Calculated properties

CoV(BO3)2 (space group R-3) by r2SCAN → formation energy from the elements -2.3 eV atom⁻¹
Rh2PdCsTe6 (space group No. 162) by r2SCAN → formation energy from the elements -0.5 eV atom⁻¹
CaGe (space group No. 14) by r2SCAN → formation energy from the elements -0.7 eV atom⁻¹
Sn4Cu5Ni2Sb4 (space group No. 164) by r2SCAN → formation energy from the elements 0.0 eV atom⁻¹
MnP-type platinum monosilicide by r2SCAN → formation energy from the elements -0.7 eV atom⁻¹ [experimental value: formation enthalpy = -120 kJ/mol (298.15 K)]
Bi2Ba2O7 (space group No. 166) by r²SCAN+rVV10 → formation energy from the elements -1.8 eV atom⁻¹
hafnium vanadate (HfV2O7) (space group No. 15) by r2SCAN → formation energy from the elements -2.9 eV atom⁻¹
hcp aluminium by r2SCAN → formation energy from the elements 0.0 eV atom⁻¹
Ti2Sb3S4 (space group No. 11) by r²SCAN+D4 → formation energy from the elements -1.0 eV atom⁻¹
Co4Mn3Si (space group No. 139) by r2SCAN → formation energy from the elements -0.3 eV atom⁻¹
CrZn4N4S (space group No. 82) by r²SCAN+rVV10 → formation energy from the elements -0.4 eV atom⁻¹
Cu24Al7Sb (space group Pm-3m) by LDA → formation energy from the elements -0.2 eV atom⁻¹
Pt3Pd5As16 (space group No. 148) by r²SCAN+rVV10 → formation energy from the elements -0.4 eV atom⁻¹
Zr7W2Ge2C8 (space group P63/mmc) by LDA → formation energy from the elements -0.7 eV atom⁻¹
RuGa15ON15 (space group No. 8) by r2SCAN → formation energy from the elements -0.6 eV atom⁻¹
ordered Mg0.5Cd0.5Te (space group No. 164) by r²SCAN+rVV10 → formation energy from the elements -0.7 eV atom⁻¹